Calculated properties

Experiment gives TbVO3 (Pnma) an ordered moment of 7.89 μB (single crystal, for Tb, 9.5 K, single-crystal neutron diffraction). We ran r2SCAN+rVV10 on TbVO3 (Pnma) (remark: 4f moments left out) and found that its largest local moment is 1.46 μ_B, its μ_0M_s is 0.00 T and its lowest energy among non-FM spin configurations, referenced to FM is -10 meV per magnetic atom.
We ran r²SCAN on MnCo₃B₄ (#6) and found that its V/N is 7.8 Å3/atom.
When Cu₂Ga₂TeS₃ (#5) is calculated with r²SCAN, the net spin moment is 0.00 μB per atom.
We ran r2SCAN+rVV10 on Ag₂MgGeTe₄ (#121) and found that its shear modulus is 13 GPa and its Young's modulus (Y) is 36 GPa.